DFT results

According to diffusion Monte Carlo on cohesion (with LDA's fixed nodes, against r²SCAN), SrZnAsF (P4/nmm) has a DMC correction to the cohesive energy of -0.16 eV atom⁻¹. According to r²SCAN+U+rVV10, orthorhombic chromium(V) fluoride (CrF₅) (#57) has a magnetization M of 0.00 Bohr magnetons per atom. At the r²SCAN level, Cu3HfSe4 (P-43m) shows a bulk elastic modulus of 33 GPa. At the PBEsol level, NaSm2Rh2 (Immm) shows a PBEsol bandgap without the f bands for the valence state in the Hubbard-I approximation of 0.0 eV. At the r²SCAN level, monoclinic calcium monoaluminate (CaAl₂O₄) (#11) shows a shear modulus of elasticity of 100 GPa and a tensile modulus of 251 GPa. At the r²SCAN level, tetragonal YNiC (#131) shows a volume per atom of 15.1 A^3/atom. According to r²SCAN, half-Heusler MgPtSb has an energy of the PbFCl-type phase relative to this phase of 239 meV/atom. At the the RPA on the volume (on r²SCAN's orbitals) level, tetragonal Li₂SrCl₄ (#122) shows an equilibrium volume V_0 within the random phase approximation (RPA) of 22.62 A^3/atom. According to r²SCAN, monoclinic Sr₂ZnMoO₆ (#14) has a calculated E_g of 2.56 eV. Experiment gives Sr2ZnMoO6 (I4/m) a band gap of 2.7 eV (powder, diffuse reflectance). According to r²SCAN, ZrTi3C2 (P-3m1) has a bulk elastic modulus of 133 GPa. At the r²SCAN level, CsLiSO3·2H2O (Cm) shows a magnetization M of 0.00 Bohr magnetons per atom. According to r²SCAN, tetragonal Cd₂MnTe₃ (#119) has a volume per atom of 33.9 A^3/atom. At the r²SCAN level, the (101) surface plane of trirutile magnesium antimonate shows a surface energy of 1.60 J/m2. At the HSE06 level, AgMnAs2O7 (C2) shows a volume per atom of 12.6 A^3/atom. According to HSE06+D3, monoclinic Li₂B₂Se₅ (#15) has a magnetization M of 0.00 Bohr magnetons per atom. At the DD-r²SCANH with spin-orbit coupling level, cubic barium metastannate shows a calculated E_g of 3.56 eV. As measured, it has a band gap of 3.1 eV (perovskite). At the r²SCAN level, orthorhombic Mg₂Cu (#70) shows a magnetization M of 0.00 Bohr magnetons per atom. According to r²SCAN, the (001) surface plane of monoclinic Ag₂CdSnTe₃S (#8) has a surface energy of 0.21 J/m2. According to r²SCAN+rVV10, monoclinic Hg₂Cd₂ZnTe₅ (#8) has a magnetization M of 0.00 Bohr magnetons per atom. According to r²SCAN, Ho3Pd4Ge4 (Immm) has a volume per atom of 18.4 A^3/atom. When Ho3Pd4Ge4 (Immm) is measured, the volume is 17.97 Å³/atom (diffraction). At the r²SCAN level, the (100) surface of YFe4Ge2 (P42/mnm) shows a surface energy of 1.85 J/m2. According to r²SCAN, cubic Sc₂OsAu (#225) has an E_form of -0.63 eV atom⁻¹. At the r²SCAN+rVV10 level, orthorhombic TlPbSe₂ (#59) shows a D_calc of 8.46 g/cm³, an energy above the lowest-energy combination of other phases of 34 meV/atom, an E_coh of 3.20 eV atom⁻¹ and an electronic DOS g(E_F) of 0.39 per eV per atom. At the r²SCAN+rVV10 level, monoclinic Ge₄Te₃S (#13) shows an E_form of -0.05 eV atom⁻¹.